- wurtzite lithium fluoride, (11$\bar{2}$0) biaxial strain, ε = +1%: CHGNet 0.3.0 (machine-learned potential) cell volume per atom 10.7 Å³ per atom; vs expt.: unstrained LiF (Fm-3m): volume = 8.17 Å³/atom (diffraction)
- wurtzite indium(III) arsenide (P6$_3$mc, #186), (0001) biaxial strain, ε = -4.5%: PET-OMAD-S (machine-learned potential) strain-induced change in total energy 42.25 meV/atom, direction-averaged in-plane stress σ$_{ip}$ (positive for tension) -5.633 GPa